{"formula": "ordered In0.5Ga0.5S", "case": "isolated sheet", "xc": "GLLB-SC", "effective mass of electrons [m_0]": 0.28}
{"formula": "half-Heusler MgCuSb", "sg": "F-43m", "xc": "PBE", "elastic modulus C44 [GPa]": 43.89, "νH": 0.272, "isotropic aggregate VP [km s⁻¹]": 4.492, "aggregate shear-wave velocity VS [km s⁻¹]": 2.516, "Debye temperature (elastic) [K]": 305.3}
{"formula": "thallium arsenic selenide", "sg": "R3m, No. 160", "case": "+1% biaxial strain parallel to (10-10)", "xc": "PET-MAD-S 1.6 (machine-learned potential)", "average volume per atom [Å³/atom]": 31, "experiment": "unstrained Tl3AsSe3 (R3m): volume 28.50 Å³/atom (diffraction)"}
{"formula": "Ca2BiTaO6", "sg": "I4/m", "case": "at 2 GPa", "xc": "optB88-vdW", "average volume per atom [Å³/atom]": 14}
{"formula": "aluminum niobate", "sg": "P-4m2, No. 115", "xc": "PBE0@PBE", "calculated E_gap [eV]": 4.9}
{"formula": "BiSc2O4I", "sg": "P4/mmm, No. 123", "xc": "PBEsol", "harmonic mean of the directional hole effective masses [m_0]": 1.016}
{"formula": "spinel zinc indate", "xc": "PBEsol", "ΔEf [eV/atom]": -1.6}
{"formula": "ordered Mg0.5Zn0.5Se0.25Te0.75", "sg": "Fmm2, No. 42", "case": "-1% uniaxial deformation along [100]", "xc": "PBEsol", "calculated Eg^dir [eV]": 1.430}
{"formula": "Cd4SeTe3", "sg": "P3m1", "case": "+2% biaxial strain in the (0001) plane", "xc": "bond-order (force field)", "strain energy [meV per atom]": 5.820, "average in-plane stress (tensile positive) [GPa]": 1.415}
{"formula": "Ag2WTiS4", "sg": "P3m1, No. 156", "case": "at a pressure of 1 GPa", "xc": "MACE-MPA-0 (machine-learned potential)", "average volume per atom [Å³/atom]": 18}
{"formula": "HfZr3N4", "sg": "P-6m2", "xc": "rSCAN", "calculated E_gap [eV]": 0.0}
{"formula": "Cu3AgBr4", "sg": "P-43m", "case": "+1% biaxial strain in the (001) plane", "xc": "PBE", "calculated E_gap [eV]": 0.4}